Measurements on La3Sn (Pm-3m) find a volume of 33.65 Å³/atom (diffraction). r2SCAN+rVV10 gives La3Sn in P63/mmc an average volume per atom of 31.6 Å³ per atom.
r2SCAN meta-GGA predicts that CeMgNi4 in F-43m has an average volume per atom of 14.1 Å³ per atom.
r2SCAN+rVV10 gives Cs2BrCl5 in P2/m an average volume per atom of 31.3 Å³ per atom.
vdW-DF3-opt2 predicts that La2TeI2 in R-3m has an average volume per atom of 37.8 Å³ per atom.
r2SCAN+rVV10 predicts that KAg5Se in Cmcm has an average volume per atom of 20.2 Å³ per atom.
r2SCAN meta-GGA gives hafnium disulphide in I4/m an average volume per atom of 26.3 Å³ per atom.
r2SCAN meta-GGA gives Lu3Sc2Ga3O12 garnet an average volume per atom of 11.8 Å³ per atom.
DFT (PBE) predicts that NaMg2As2H in P3m1 has an average volume per atom of 21.2 Å³ per atom.
Experimentally, YRu3B2 (P6/mmm) has a volume of 13.13 Å³/atom (diffraction). DFT (PBEsol) gives YRu3B2 in P6/mmm an average volume per atom of 12.8 Å³ per atom.
r2SCAN meta-GGA gives KNb3O7 in I-4m2 an average volume per atom of 12.3 Å³ per atom.
r2SCAN+rVV10 predicts that ordered W0.5Mo0.5O3 in R3 has an average volume per atom of 12.8 Å³ per atom.
r2SCAN meta-GGA predicts that VRhSi in Pnma (spin-unpolarized) has an average volume per atom of 13.4 Å³ per atom.
r2SCAN+D4 gives 2H-molybdenum diselenide an average volume per atom of 21.3 Å³ per atom.
r2SCAN meta-GGA gives pyrochlore Ho2Zr2O7 an average volume per atom of 12.9 Å³ per atom.
In experiments on Sr2Sn (Pnma), the volume is 37.94 Å³/atom (diffraction). r2SCAN+rVV10 gives Sr2Sn in Pnma an average volume per atom of 37.6 Å³ per atom.
r2SCAN meta-GGA gives La2Ga2I in P-6m2 an average volume per atom of 28.4 Å³ per atom.